First-principles data

ReTi2S2Se4 [P3m1] by r2SCAN+D3(BJ) -> density 5.739 g/cm³, mean distance to the nearest neighbour 2.499 Å, lattice constant a 3.393 Å, lattice constant c 19.21 Å, mean distance from the Re site to its 6 nearest neighbours 2.415 Å
RuHfK2O6 [Fm-3m, No. 225] by MACE-MPA-0 (machine-learned potential) (remark: without LO-TO splitting) -> top optical phonon 791 cm-1
Li2ZnTi3O8 [P213], -1.6% biaxial strain in the (001) plane by r²SCAN -> energy relative to the unstrained cell 3.161 meV/atom, mean in-plane stress, positive in tension -3.110 GPa
Au3Mg4Ge [R-3m, No. 166] by PET-MAD-S 1.6 (machine-learned potential) -> shear modulus (Hill average) 16.97 GPa, Young's modulus (Hill average) 47.25 GPa, elastic constant C11 116.0 GPa, elastic constant C12 59.04 GPa, elastic constant C13 45.37 GPa, elastic constant C33 124.5 GPa
TiBrI2 [Ama2] by LDA (remark: doubtful: it includes the strain energy of another functional's geometry) -> energy of formation -1.33 eV/atom
In2ScKBr6 [R3, No. 146], P = 1.5 GPa by HSE06 -> computed band gap 3.35 eV
MoTaSi2C4 [P3m1, No. 156], ordered P3m1 structure with 20% unlike-atom pairs by r²SCAN -> volume 11.8 Å³/atom
ordered Si0.5Ge0.5S2 [P-3m1, No. 164] by HSE06 -> computed band gap 1.32 eV
Sr2Cs2STe2 [C2/m, No. 12] by HSE06 -> mean electron mass 0.31 m_e
C16H6Cl2N4 [P21/c, No. 14], P = 1 GPa by LDA -> volume 9.7 Å³/atom; vs experiment: C16H6Cl2N4 (P21/c) at ambient pressure: volume = 11.69 Å³/atom (296 K, diffraction)
BiAlPd6 [Amm2, No. 38] by PBEsol -> energy of formation -0.46 eV/atom
SnMg2O4 [C2/m, No. 12] by PBEsol -> median energy of the optical transitions 8.880 eV
GaNiPt2 [P4/mmm, No. 123] by r²SCAN -> density of states within about 0.2 eV of the Fermi level 0.467 states/eV per atom, mean Fermi velocity 3.671 10⁵ m/s, spin polarisation near the Fermi level -49.91 %, shear modulus (Hill average) 92.21 GPa, Young's modulus (Hill average) 243.3 GPa, elastic constant C11 330.2 GPa
ScTiRu6B [I-4m2] by TM -> density of states within about 0.4 eV of the Fermi level 1.200 states/eV per atom
CoVGe [Pnma, No. 62], under biaxial strain of -0.8% in the (001) plane by r²SCAN -> lattice constant a 5.975 Å, lattice constant b 3.603 Å, lattice constant c 6.949 Å, density 8.104 g/cm³, mean distance to the nearest neighbour 2.366 Å, shortest distance from Co to its first shell of neighbours 2.289 Å
FeRh4La2As3 [P-4m2, No. 115] by PBEsol -> bulk modulus 154 GPa
1T-SnSe2 by LDA (remark: doubtful: it relaxed to a cell whose proportions differ from the given one's by over 8%) -> volume 24.4 Å³/atom; vs experiment: volume = 25.73 Å³/atom (diffraction)
HfSSe [P63mc, No. 186] by rev-vdW-DF2 -> energy of formation -1.53 eV/atom
Si4CGe3 [P3m1, No. 156] by PBEsol -> energy of formation 0.28 eV/atom
Pd3Sc2Y [P4/mmm, No. 123], under biaxial strain of +0.8% in the (001) plane by PBEsol -> volume 18.7 Å³/atom
NbSn2SSe5 [P3m1], at 1.5 GPa by r2SCAN+rVV10 -> density of states within about 0.2 eV of the Fermi level 0.261 states/eV per atom
AlCrF6 [Fm-3m, No. 225] by r²SCAN -> net moment 0.38 μB/atom
AuPdV2S4 [P312, No. 149] by HSE06 (remark: doubtful: it includes the strain energy of another functional's geometry) -> energy relative to the P-3m1 order 6.460 meV/atom
ordered LaNiSn0.5Si0.5As [P4mm, No. 99] by PET-OMat-S (machine-learned potential) -> shear modulus (Hill average) 35.24 GPa, Young's modulus (Hill average) 91.14 GPa, elastic constant C11 131.6 GPa, elastic constant C12 58.26 GPa, elastic constant C13 40.87 GPa, elastic constant C33 120.9 GPa
Al3Cu2CoSc3 [P-62m, No. 189] by PBEsol -> volume 16.0 Å³/atom
Ni5Co5Fe2 [C2/m, No. 12] by PBEsol -> longitudinal speed of sound in a polycrystal 6.355 km/s, transverse speed of sound in a polycrystal 3.414 km/s, elastic Debye temperature 517.8 K
Ca2Cu2CoO2S2 [I4/mmm] by PBEsol -> net moment 0.16 μB/atom
MoCo5Pt6 [Immm], at 6 GPa by PBEsol -> lattice constant a 3.740 Å, lattice constant b 7.374 Å, lattice constant c 11.24 Å, density 16.72 g/cm³, mean distance to the nearest neighbour 2.607 Å, shortest distance from Mo to its first shell of neighbours 2.614 Å
C18H18Cl2N2O2 [P-1, No. 2], under biaxial strain of -1% in the (010) plane by HSE06+D3(BJ) -> computed band gap 3.81 eV
bromoform (CHBr3) [P63, No. 173] by LDA -> lowest optical phonon at the zone centre (negative if imaginary) 38.39 cm⁻¹
PbIrSr [P4/nmm, No. 129], P = 4 GPa by PBEsol -> density of states within about 0.2 eV of the Fermi level 0.558 states/eV per atom
BaGe2 [P6/mmm, No. 191] by MACE-MPA-0 (machine-learned potential) -> volume 29.5 Å³/atom; vs experiment: BaGe2 (I41/amd): volume = 27.76 Å³/atom (diffraction)